| Crystal | Space group | Case | experimental value | Theory | Volume [Å³ per atom] |
|---|---|---|---|---|---|
| lutetium orthotantalate (LuTaO$_{4}$) | P2$_{1}$/c | non-spin-polarized | LuTaO4 (P2/c): volume 11.92 Å³/atom (diffraction) | r²SCAN | 11.1 |
| aragonite-type lead(II) carbonate | - | - | volume 13.54 Å³/atom (diffraction) | GGA-PBE | 14.1 |
| LiPt$_{2}$Ga$_{4}$ | P4/mmm | - | - | r²SCAN | 15.6 |
| scandium orthoniobate (ScNbO$_{4}$) | I4$_{1}$/a | - | - | r²SCAN | 10.9 |